Computed values

| Compound | Symmetry | Method | Volume [Å³ per atom] | measured |
|---|---|---|---|---|
| tetragonal CaFe₂PAs | I4mm | MACE-MPA-0 (machine-learned potential) | 15 | - |
| orthorhombic ordered Hf₀.₅Zr₀.₅Al₃ | Cmcm | DFT (PBE) | 17 | - |
| tetragonal ordered PbS₀.₅Se₀.₅ | P4/mmm | LAK | 30 | - |
| monoclinic Ta₃V₃AsP₅ | Cm | DFT (PBEsol) | 15 | - |
| BaHCl | P4/nmm | PET-OMAD-S (machine-learned potential) | 22 | volume = 23.29 Å³/atom (diffraction) |
| GeSn3 | R3m | PET-OMAD-S (machine-learned potential) | 32 | - |
| zinc aluminate spinel | - | rSCAN | 9 | volume = 9.44 Å³/atom (diffraction) |
| orthorhombic lanthanum monosilicide | Cmcm | SevenNet-l3i5 (machine-learned potential) | 26 | LaSi (Pnma): volume = 25.16 Å³/atom (diffraction) |
| orthorhombic vanadium chromium arsenide (VCrAs₂) | Pmc2₁ | DFT-LDA | 14 | - |
| triclinic magnesium cadmium zinc oxide (MgCdZn₂O₄) | P1 | DFT (PBEsol) | 13 | - |
| monoclinic Bi₃SbS₂Te₄ | Cm | r2SCAN+rVV10 | 31 | - |
| orthorhombic ordered Sn₀.₂₅Si₀.₂₅Ge₀.₅ | Fmm2 | MACE-MPA-0 (machine-learned potential) | 21 | - |
| monoclinic Ta₄MoWC₂N₄ | Cm | DFT (PBE) | 11 | - |
| monoclinic indium gallium aluminum antimonide (In₂Ga₃AlSb₆) | Pm | SevenNet-0 (machine-learned potential) | 32 | - |
| B2 TiOs | Pm-3m | DFT (PBE) | 15 | volume = 14.47 Å³/atom (diffraction) |
| orthorhombic ordered Cd₀.₈Hg₀.₂Te | Imm2 | DFT (PBEsol) | 34 | - |